formula  symmetry  case  functional  theoretical Eg^dir [eV]  expt.
potassium hexafluoroarsenate  R-3  [0001] axis strained uniaxially by +1.5%  DD-PBE0  12.42  -
AlAs5BGa3  R3m  lattice fixed to that of Ga3AlBP5  HSE  1.022  -
S4Se6Sn4Ti  P3m1  under 1 GPa  HSE06+D3(BJ)  1.040  -
HKSn  Ama2  (001) plane strained biaxially by -3%, remaining dimensions unchanged  DFT-LDA  0.232  -
SiH3Cl  Cmc21  at 4 GPa  DD-r2SCANH  8.213  -
Cd4MgS4Se  R3m  -  DSH  2.376  -
KBiSSe  R3m  -  SCAN+rVV10  1.808  -
Al3As3InSb  P3m1  -  DFT-LDA  0.484  -
As2Mg2Sr  I4/mmm  -  r²SCAN  1.562  -
AgCuIn2Te4  I-4  -  HSE  0.990  -
geikielite (magnesium titanate)  -  -  DD-PBE0  5.872  band gap = 3.7 eV (298 K)
magnesium germanium nitride  I-42d  -3.6% (110) biaxial strain  M06-SX  4.677  MgGeN2 (Pna21): band gap = 4.28 eV (film, optical transmittance)
1T-hafnium disulfide  -  [11-20] axis strained uniaxially by -4.5%  QSGW  2.797  -
Ba2ZrTiO6  Fm-3m  +1.5% uniaxial strain along [111], other dimensions held  r2SCAN0+SOC  4.841  -
Be2CdHgSe4  I-4  -  HSE  2.231  -
rhombohedral aluminum carbide  R-3m  [11-20] axis strained uniaxially by +3%  GW (G₀W₀@HSE06)  2.945  -